Computed values

HgZn2O3 (P3m1) by MACE-MPA-0 (machine-learned potential) -> ΔE_f -1.10 eV per atom
WSeS (tungsten sulfoselenide), nanosheet by PBE -> a-axis length 5.629 Å, average nearest-neighbor distance 2.460 Å, thickness between the outermost atoms 3.467 Å, distance from tungsten to the closest atom in its first coordination shell 2.412 Å, distance from W to its farthest first-shell neighbor 2.558 Å
F9 Fe1 K3 Ni2 (P63/mmc, No. 194) by PBE+U -> ΔE_f -2.71 eV per atom
Pb4 S3 Se1 (R-3m, No. 166), -0.8% uniaxial strain along [0001] by PBE -> minimum optical phonon frequency ω_min at the Γ point (imaginary modes negative) 30.38 cm-1
Ba2CoSi2O7 (P-421m) by PBEsol -> net magnetic moment μ 0.25 μ_B/atom
S1 Se1 V1 (P-6m2, No. 187), no spin by vdW-DF-cx -> V/N 17.9 Å³ per atom
Zr2WTiSe8, sheet by WC -> work function φ 5.04 eV
AsNiO3 (R-3c) by MACE-MPA-0 (machine-learned potential) (remark: not the ground state; doubtful: it relaxed to a cell whose proportions differ from the given one's by over 8%; without LO-TO splitting) -> maximum zone-center phonon frequency (no LO-TO splitting) 589 cm-1
Al1 Cu1 Pt2 (P4/mmm, No. 123), +2.4% uniaxial strain along [001] by LDA -> near-Fermi-level density of states (DOS, window half-width ≈ 0.2 eV) 0.203 states/eV per atom, strain-induced change in total energy 3.786 meV atom⁻¹, axial stress under uniaxial loading (tensile positive) 3.680 GPa
Cl1 Na1 O3 (P21/m, No. 11) by PBEsol -> V/N 13.9 Å³ per atom [measured: Cl1 Na1 O3 (P21/c): volume 14.67 Å³/atom (diffraction)]
antifluorite Mg2Sn (Fm-3m), at 6 GPa by r²SCAN -> a-axis length 6.521 Å, ρ 4.009 g/cc, average nearest-neighbor distance 2.824 Å, distance from tin to the closest atom in its first coordination shell 2.824 Å, distance from Sn to its farthest first-shell neighbor 2.824 Å, relative volume change -9.854 % [measured: Mg2Sn (Fm-3m) at ambient pressure: density 3.6 g/cm³ (300 K); Mg2Sn (antifluorite, Fm-3m) at ambient pressure: a = 6.765 Å (298 K)]
AlSb (Pmmn), +0.8% biaxial strain in the (100) plane by SevenNet-0 (machine-learned potential) (remark: doubtful) -> V/N 23.9 Å³ per atom [measured: unstrained AlSb (F-43m): volume 28.86 Å³/atom (diffraction)]